Computed values

r2SCAN predicts that hexagonal Pt2Te in No. 194 has an electronic density of states near the Fermi level (within about 0.2 eV) of 0.462 states/eV per atom. rVV10 gives a sheet of monoclinic TaMoSe4 in No. 6 (2 layers thick) a cleaving energy of 0.52 J m-2. r2SCAN gives tetragonal AlSb (aluminum antimonide) in No. 136 an orientationally averaged effective hole mass (harmonic average) of 0.330 mₑ. As measured, AlSb (F-43m) has a hole mass of 0.4 m_e. r2SCAN+rVV10 gives Re substituting for Sb (next to 6 Se) in Sb2Se2Te in R3m (7.14% Re) a lattice parameter a of 4.100 Å, a cell length c of 29.29 Å, a mean dopant–neighbour distance over the 6 closest atoms of 2.564 Å and a change in average atomic volume of -1.701 %. PBEsol predicts that neutral Ar at an interstitial site in trigonal TlAlMo2O8 (thallium aluminum molybdate) in No. 164 (supercell size: 36 atoms, reference: pure elements) has a defect formation enthalpy ΔHf of 0.96 eV. MS-PBEl gives the (0001) face of rhombohedral Mg3Bi2 (magnesium bismuthide) in No. 167 (11.5 Å thin film) (remark: doubtful: it includes the strain energy of another functional's geometry) an E_surf of 0.32 J m-2. GW (G0W0@r2SCAN) predicts that Pb at the Si position in stishovite (silica) (sublattice concentration 1/16) has a theoretical largest spacing between adjacent energy levels near the Fermi level of 5.775 eV and a theoretical energy gap between occupied and unoccupied states of 5.775 eV. In experiments on undoped SiO2 (P42/mnm), the optical gap is 8.75 eV (single crystal, 290 K, optical absorption threshold). SevenNet-0 (machine-learned potential) gives rhombohedral TiZn6 in No. 166 (remark: without LO-TO splitting) an ω_max(Γ) of 220 cm^-1. HSE06 gives S at the Te position in hexagonal SrPdTe in No. 194 (sublattice concentration 1/18) a theoretical largest spacing between adjacent energy levels near the Fermi level of 0.497 eV and a theoretical energy gap between occupied and unoccupied states of 0.497 eV. r2SCAN predicts that hexagonal V3S4 (trivanadium tetrasulfide) in No. 176 has a theoretical energy gap of 0.00 eV. r2SCAN+SOC gives KRh2P2 in I4/mmm an electronic density of states near the Fermi level (within about 0.2 eV) of 0.295 states/eV per atom. HSE06 predicts that a neutral Zn vacancy (site 2 of 3) in Ba2Pt3PdZn4 in P-4m2 (30-atom cell, from the pure elements) (remark: doubtful: it includes the strain energy of another functional's geometry) has a defect formation enthalpy ΔHf of 1.39 eV.